Calculated properties

When HfAg5 (P4/mmm) is calculated with MACE-MPA-0 (machine-learned potential), the K0 is 87 GPa. We ran r2SCAN on Cu4MnSi2S7 (C2) (remark: doubtful) and found that its hole effective mass (harmonic mean over directions) is 0.621 mₑ. When Pb2HgSn3S6 (C2/m) is calculated with N12-SX, the absorption edge at α = 10 μm⁻¹ is 1.360 eV, the reflectance (589 nm) is 47.28 %, the optical constant n at 589 nm is 4.833, the optical constant k at λ = 589 nm is 1.626, the optical constant n at 193 nm is 0.974 and the optical constant k at λ = 193 nm is 2.091. We ran TASK on N (P63/mmc) and found that its calculated energy gap is 8.36 eV. As measured, N2 (Pa-3) has an optical gap of 8.5 eV (film, 6 K, VUV absorption). We ran r2SCAN on Cr3Pd (Pm-3n) and found that its K0 is 255 GPa. When ScTaPt4Ga2 (P-6m2) is calculated with r2SCAN, the E_form is -0.91 eV atom⁻¹. When KMg4PAs2 (P4/mmm) (at 3 GPa) is calculated with PBEsol (remark: doubtful), the electron effective mass is 0.29 mₑ. When ScGa5B2N8 (P3m1) (on the lattice of ScAl5B2N8) is calculated with r2SCANh, the calculated minimum direct band gap is 3.653 eV. We ran PET-OMat-S (machine-learned potential) on CsRbNiH4 (I-4m2) and found that its E_form is -0.18 eV atom⁻¹. When Tl4C2Te5Se (C2) is calculated with PBEsol (remark: doubtful: the gap is so narrow that the bands may be inverted), the electron effective mass is 0.41 mₑ. When RuB (Immm) is calculated with r2SCAN, the K0 is 306 GPa. As measured, RuB (P-6m2) has a bulk modulus of 261 GPa (powder). We ran SevenNet-l3i5 (machine-learned potential) on PbCd3Se2S2 (P1) (P1 order with 50% unlike pairs) and found that its average volume per atom is 29.8 Å^3/atom.